{"formula": "BaCaMo2N2", "sg": "P-4m2", "xc": "PBEsol", "cell volume per atom [Å³/atom]": 18.5}
{"formula": "In3GaTe2SeS", "sg": "Cm", "xc": "PET-OMAD-S+D3(BJ) (machine-learned potential)", "cell volume per atom [Å³/atom]": 28.7}
{"formula": "Cu2GaAlS4", "sg": "I-4", "xc": "HSE06", "cell volume per atom [Å³/atom]": 18.8}
{"formula": "Ag2In2Se3S", "sg": "Pm", "case": "+1% uniaxial strain along [010]", "xc": "HSE06", "cell volume per atom [Å³/atom]": 27.9}
{"formula": "Ca2NiPt3", "sg": "R-3m", "xc": "HISS", "cell volume per atom [Å³/atom]": 17.7}
{"formula": "Hf2MoPt", "sg": "P4/mmm", "xc": "mBEEF", "cell volume per atom [Å³/atom]": 17.4}
{"formula": "C54 TiSi2", "case": "uniaxial strain ε = +1.2% along [100]", "xc": "HSEsol", "cell volume per atom [Å³/atom]": 13.7, "measured": "unstrained TiSi2 (Fddd): volume = 14.14 Å³/atom (diffraction)"}
{"formula": "Hg2OTe", "sg": "Cm", "xc": "r2SCAN", "cell volume per atom [Å³/atom]": 24.7}
{"formula": "ZnHg3Se4", "sg": "P-43m", "xc": "BEEF-vdW", "cell volume per atom [Å³/atom]": 29.8}
{"formula": "YRhH6", "sg": "R-3m", "xc": "PET-MAD-S 1.6 (machine-learned potential)", "cell volume per atom [Å³/atom]": 8.4}
{"formula": "KGeAs", "sg": "P3m1", "xc": "PBEsol+D3", "cell volume per atom [Å³/atom]": 26.1}
{"formula": "HfZn2Sb", "sg": "I-4m2", "xc": "PBEsol", "cell volume per atom [Å³/atom]": 17.8}
{"formula": "TiNi4", "sg": "I4/m", "xc": "SevenNet-l3i5 (machine-learned potential)", "cell volume per atom [Å³/atom]": 11.5}
{"formula": "Mg3Pb4S7", "sg": "R-3m", "case": "uniaxial strain ε = +0.75% along [0001]", "xc": "PET-MAD-S 1.6 (machine-learned potential)", "cell volume per atom [Å³/atom]": 22.7}
{"formula": "AgBiO2", "sg": "C2/m", "xc": "PBEsol", "cell volume per atom [Å³/atom]": 18.0}
{"formula": "Hf2Ti2SSe7", "sg": "P3m1", "case": "+1% biaxial strain in the (0001) plane", "xc": "r2SCAN+D3(BJ)", "cell volume per atom [Å³/atom]": 23.5}
{"formula": "InAlP2", "sg": "P-4m2", "xc": "r2SCAN+D3(BJ)", "cell volume per atom [Å³/atom]": 22.7}
{"formula": "MgHg3S2Te2", "sg": "R3m", "case": "-1% biaxial strain in the (0001) plane", "xc": "PBEsol+D3(BJ)", "cell volume per atom [Å³/atom]": 28.2}
{"formula": "hexagonal Ni3In", "xc": "PET-OMat-S (machine-learned potential)", "cell volume per atom [Å³/atom]": 13.0}
{"formula": "TaSn", "sg": "P6/mmm", "xc": "TPSS", "cell volume per atom [Å³/atom]": 23.0}
{"formula": "Al4NAs3", "sg": "Amm2", "xc": "GFN1-xTB (tight binding)", "remark": "doubtful: it relaxed to a cell whose proportions differ from the given one's by over 8%", "cell volume per atom [Å³/atom]": 18.3}
{"formula": "scheelite-type LuVO4", "sg": "I41/a", "xc": "PET-OMat-S (machine-learned potential)", "cell volume per atom [Å³/atom]": 11.6, "measured": "LuVO4 (I41/amd): volume = 12.80 Å³/atom (298 K, diffraction)"}
{"formula": "CuAlS2", "sg": "P-4m2", "case": "at 9 GPa", "xc": "LDA", "cell volume per atom [Å³/atom]": 16.3, "measured": "CuAlS2 (I-42d) at ambient pressure: volume = 18.38 Å³/atom (diffraction)"}
{"formula": "Ba3Lu4O9", "sg": "R-3", "xc": "PBEsol", "cell volume per atom [Å³/atom]": 15.9, "measured": "Ba3Lu4O9 (R3): volume = 16.24 Å³/atom (diffraction)"}